Simulation summary

With GW (G0W0 from PBE), we obtain for ScBN2 (space group P3m1) a calculated band gap of 2.81 eV.
With r²SCAN, we obtain for MnFe3B4 (space group Pm) (remark: doubtful: it includes the strain energy of another functional's geometry) a formation energy of -0.29 eV/atom.
Calculations on tetragonal HfO2 with GGA-PBE (remark: doubtful: it includes the strain energy of another functional's geometry) yield a formation energy of -3.56 eV/atom. Measurements on HfO2 (P21/c) find a formation enthalpy of -3.955 eV/atom (298 K, Barin thermochemical tables).
With LDA, we obtain for WZrSiN (space group R3m) (at a pressure of 15 GPa) a volume of 12.9 Å³/atom.
Calculations on a sheet of VS2 (on the lattice of VSe2) with HSE yield a largest spin moment on one atom of 1.244 μB.
Calculations on ZrGeN2 (space group R-3m) with revPBE (remark: without LO-TO splitting) yield a highest zone-center phonon of 527 cm-1.
Calculations on thortveitite-type In2Ge2O7 (space group C2/m) (-1.2% uniaxial strain along [001]) with MACE-MPA-0+D3(BJ) (machine-learned potential) yield a volume of 13.2 Å³/atom. In experiments on unstrained In2Ge2O7 (C2/m), the volume is 12.73 Å³/atom (300 K, diffraction).
With GGA-PBE, we obtain for lautite (CuAsS) (space group Pnma) (+1% biaxial strain parallel to (001)) a volume of 20.3 Å³/atom. Experimentally, unstrained CuAsS (Pnma) has a volume of 19.35 Å³/atom (298 K, diffraction).
With MACE-MPA-0 (machine-learned potential), we obtain for Co2AuCu3Sn6 (space group P312) (+2.4% uniaxial strain along [11-20]) a volume of 19.4 Å³/atom.
Calculations on Ga3AsP2 (space group P3m1) with revPBE yield a formation energy of -0.40 eV/atom.
Calculations on WTi (space group Cmmm) (+3.6% uniaxial deformation along [001]) with EAM (force field) yield an energy relative to the unstrained cell of 16.48 meV/atom and a uniaxial stress, positive in tension of 8.598 GPa.
With SCAN, we obtain for ordered Sn0.375Si0.625 (space group P-43m) (remark: doubtful: it includes the strain energy of another functional's geometry) a formation energy of 0.18 eV/atom.
With rSCAN, we obtain for a two-dimensional (2D) nanosheet of PtS2 a lowest optical phonon at the zone centre (negative if imaginary) of 297.6 cm⁻¹.
Calculations on SrNi2Ge2 (space group I4/mmm) with MACE-MPA-0 (machine-learned potential) yield a formation energy of -0.51 eV/atom.
With GGA-PBEsol, we obtain for bixbyite In2O3 (space group Ia-3) (-1% biaxial strain in the (001) plane) an energy relative to the unstrained cell of 2.177 meV/atom and a mean in-plane stress, positive in tension of -2.432 GPa.
With GGA-PBEsol, we obtain for ScTlTe2 (space group I4/mcm) (remark: without LO-TO splitting) a highest zone-center phonon of 266 cm-1.